Formula & Space group & System & experiment & Method & Remark & Computed energy gap [eV] \\
\hline
Li4TeO5 & P-1, no. 2 & ε_biax = -4.5% in the (010) plane & - & r2SCAN+D3(BJ) & - & 3.70 \\
YPbNI2 & P-6m2 & - & - & LDA & - & 0.00 \\
ScYSi2O7 & C2, no. 5 & - & - & MS2 & - & 5.20 \\
Ga3Al2Sb3Bi2 & R3m, no. 160 & - & - & PBEsol & - & 0.00 \\
ZrSi3O8 & P3 & - & - & HSE06@PBE & - & 6.83 \\
pyrite-type magnesium ditelluride & Pa-3, no. 205 & ε_biax = +1.5% in the (111) plane & - & LDA & - & 0.95 \\
B4 magnesium oxide & - & - & MgO (NaCl type, Fm-3m): band gap = 8.0 eV & r2SCAN & - & 4.23 \\
GaAlN2 & R3m & +2% biaxial strain in the (0001) plane & - & HSE06@PBE & - & 3.55 \\
Pb3C2Ge & Imm2, no. 44 & - & - & LAK & - & 0.00 \\
ordered Sn0.5Ge0.5N & I-42d, no. 122 & - & - & optB88-vdW & doubtful: so small a gap may close between the k-points & 0.03 \\
ordered ZrSTe0.75Se0.25 & - & two-dimensional crystal, keeping the Sn4S4Te3Se lattice & - & HSE06 & - & 0.44 \\
TaNb3As2Bi2 & Pmm2 & - & - & WC & - & 0.00 \\
BaSrBi & I4/mmm & -1% biaxial strain in the (001) plane & - & PBEsol & - & 0.00 \\
VTaP2 & C2, no. 5 & - & - & r2SCAN & - & 0.00 \\
Janus SnSSe & P3m1 & at 1 GPa & SnSSe (alloy, P-3m1): band gap = 1.59 eV (nanostructure, diffuse reflectance) & GW (G₀W₀@PBE) & - & 1.25 \\
ordered Sn0.2Si0.8C & P3m1, no. 156 & ε_biax = -0.8% in the (0001) plane & - & PBEsol & - & 0.40 \\
rhombohedral BaTiO3 & R3m & - & BaTiO3 (tetragonal, P4mm): band gap = 3.2 eV (approximate) & HSE06 & - & 3.74 \\
ordered K0.25Li0.75H2N & I-4, no. 82 & - & - & HSE06@PBE & - & 3.67 \\
WMo3S8 & P-6m2 & on the lattice of WMo3Se8 & - & PBE & - & 0.41 \\
CrSi2-type tantalum digermanide & - & -1.5% uniaxial deformation along [0001] & unstrained TaGe2 (C40, P6222): band gap = 0 eV (a metal, no gap) & PBEsol & - & 0.00 \\
ordered Hf0.25Ti0.75O2 & C2/m, no. 12 & +2.4% shear deformation between [001] and [010] & - & PBE & - & 1.91 \\
MnFePd3Co3 & P2/m & - & - & LDA & - & 0.00 \\
ZrCe2O6 & Immm, no. 71 & - & - & HSE03 & - & 3.26 \\
C2Si & P3m1, no. 156 & - & - & GW (G₀W₀@LDA) & - & 2.21 \\
SnPtCuAu & F-43m, no. 216 & - & - & revPBE & - & 0.00 \\
NiCo2Ru2Si10 & R3m, no. 160 & -1.5% uniaxial deformation along [0001] & - & PBE & - & 0.00 \\
GeBi4Te7 & P-3m1, no. 164 & - & band gap = 0.21 eV (electrical resistivity) & HSE06@PBE & - & 0.68 \\
ordered In0.5Ga0.5S & P63mc, no. 186 & - & - & LDA & - & 0.83 \\
ZnK4P2 & R-3m, no. 166 & ε_biax = +1% in the (0001) plane & - & HSE06@PBE & - & 1.53 \\
rock-salt potassium chloride & - & - & band gap = 8.7 eV & PBE+D3(BJ) & - & 5.34 \\
SnTiS4 & I-4m2, no. 119 & pressurized to 4.5 GPa & - & AM05 & - & 0.25 \\
tetragonal lead titanate & P4mm, no. 99 & - & - & HSE06 & - & 3.23 \\